DFT results

With TASK, we obtain for Al₇As₂Sb₅ [#160] ((0001)-plane biaxial strain: -1%) a computed minimum direct band gap of 1.695 eV.
Calculations on Cs2LiVI6 [P-3m1] with PET-OMat-S (machine-learned potential) yield a ΔHf of -1.20 eV per atom.
With DFT (PBEsol), we obtain for Al₂N₂Ti₃V [#164] (P3̄m1 ordering, 17% unlike pairs) a volume of 12.6 Å3/atom.
With DFT (LDA), we obtain for Rh2O3(II)-type gallium sesquioxide (remark: doubtful: it includes the strain energy of another functional's geometry) a ΔHf of -2.15 eV per atom. As measured, Ga2O3 (C2/m) has a formation enthalpy of -259.9 kcal/mol, or -2.254 eV/atom (298 K).
With DFT (LDA), we obtain for Co₂Pt₅Zr [#139] a DOS near EF (about ±0.2 eV) of 1.000 states/eV per atom, a spin polarization near the Fermi level of -50.53 % and a largest single-site spin moment (m_max) of 1.820 μB.
With DFT (r2SCAN), we obtain for Pb₄SrTe₅ [#166] ((0001)-plane biaxial strain: -1.6%) a mh* (harmonic average over directions) of 0.183 m0, an E(ε) − E(0) of 3.520 meV per atom and an average in-plane stress (tensile positive) of -0.990 GPa.
With hybrid DFT (HSE06), we obtain for PRu₂SiSr [#107] (remark: doubtful: it includes the strain energy of another functional's geometry) a ΔHf of -0.94 eV per atom.
Calculations on Ba₄NbO₉Ta [#158] with DD-r2SCANH yield a computed energy band gap of 6.05 eV.
With hybrid DFT (HSE06), we obtain for PbIn2SnO6 [R-3] (at 3 GPa) an a-axis length of 5.518 Å, a c lattice constant of 17.44 Å, a volumetric mass density of 7.056 g/cc, a mean nearest-neighbour distance of 2.132 Å, a shortest Pb–neighbor distance in the first coordination shell of 2.544 Å and a d_max from Pb to its first coordination shell of 2.544 Å.
Calculations on CrAg3Te4 [Ima2] with PET-OMat-S (machine-learned potential) yield a bulk modulus B of 18 GPa.
With PBEsol+DMFT, we obtain for AlPt₂Ti [#123] ((001)-plane biaxial strain: -3%) a largest screened d-shell local moment in the paramagnetic phase of 0.224 μB, a max. instantaneous d moment of 1.628 μB and a mass enhancement m*/m of 1.190.
With DFT (PBEsol), we obtain for MgYNO [Pca21] a bulk modulus B of 127 GPa.
With DFT (PBEsol), we obtain for Cu₂PbSe₃TeZn [#8] a ΔHf of -0.24 eV per atom.
With SevenNet-0 (machine-learned potential), we obtain for Fe4PtPd3 [C2/m] a lowest q = 0 optical phonon frequency ν_opt (minus sign if imaginary) of 48.33 cm-1.
With DFT (r2SCAN), we obtain for Ca₃NbO₉TaZn [#156] (remark: doubtful) a mh* (harmonic average over directions) of 0.879 m0.
With DFT (LDA), we obtain for C₁₂H₄F₄Cl₂O₂ [#2] (2 GPa) a volume of 9.9 Å3/atom.
Calculations on MgSe₂Te₄Zn₅ [#156] with PET-OMat-S (machine-learned potential) yield an elastic tensor component C44 of 16.53 GPa, a Voigt-Reuss-Hill Poisson ratio ν_VRH of 0.303, a polycrystalline longitudinal sound velocity of 3.738 km/s, a transverse acoustic velocity vT in polycrystalline form of 1.986 km/s and a Debye characteristic temperature from elastic data of 216.7 K.
With HSE06+D3, we obtain for AlCl₆Sb [#12] ((010)-plane biaxial strain: +0.5%) a computed energy band gap of 4.56 eV.
Calculations on Rb2Ge2Se5 [P21/c] with MACE-MPA-0 (machine-learned potential) yield a volume of 36.7 Å3/atom.
Calculations on potassium trifluorocobaltate(II) [#123] (uniaxial strain ∥ [001]: +0.75%) with SevenNet-l3i5 (machine-learned potential) yield an E(ε) − E(0) of 0.232 meV per atom and a σ_uniaxial (tensile > 0) of 0.707 GPa.
With DFT (LDA), we obtain for POF [P21] (remark: doubtful) a mh* (harmonic average over directions) of 0.936 m0.
With PBE0, we obtain for CaGeMg [#189] (uniaxial [0001] strain of +2.4%, laterally clamped) (remark: doubtful: the run may have ended in a false, metastable or unconverged electronic or spin state) a computed minimum direct band gap of 0.473 eV and a median optical excitation energy of 2.786 eV.
Calculations on Ba₂O₆ScSn [#225] with DFT (PBEsol) yield a volume of 14.2 Å3/atom.
With hybrid DFT (HSE06), we obtain for AlAsGaP [#156] (+3% biaxial strain in (0001), no Poisson relaxation) an effective mass of electrons of 0.12 m0.
With DFT (PBEsol), we obtain for CGeLaMo₂Si [#99] (remark: without LO-TO splitting) a top zone-centre optical mode of 538 cm-1.
With CHGNet 0.3.0 (machine-learned potential), we obtain for GaGe₂NiO₆ [#146] a Hill-averaged shear modulus GH of 47.92 GPa, a Hill Young's modulus EH of 129.9 GPa, an elastic tensor component C11 of 273.4 GPa, an elastic tensor component C12 of 156.7 GPa, an elastic tensor component C13 of 96.91 GPa and an elastic tensor component C33 of 170.2 GPa.
Calculations on Cd₃Cl₃P [#6] with PBEsol+D3(BJ) yield a mh* (harmonic average over directions) of 0.335 m0.
Calculations on Na₂S₂Sr [#139] with HSE06+BSE yield a refractive index at 589 nm including excitonic effects of 2.483.
Calculations on Pb₄SSnTe₄ [#139] with DFT (r2SCAN) yield a volume of 33.1 Å3/atom.
With MACE-MPA-0 (machine-learned potential), we obtain for VNi5Cu2 [I4/mmm] (+1.2% biaxial strain in the (001) plane) a volume of 11.5 Å3/atom.
With MACE-MPA-0 (machine-learned potential), we obtain for PuSi [Pnma] a volume of 21.9 Å3/atom. As measured, it has a volume of 21.85 Å³/atom (diffraction).
With OFR2, we obtain for RuS₂Sc₆ [#189] a DOS near EF (about ±0.2 eV) of 0.911 states/eV per atom.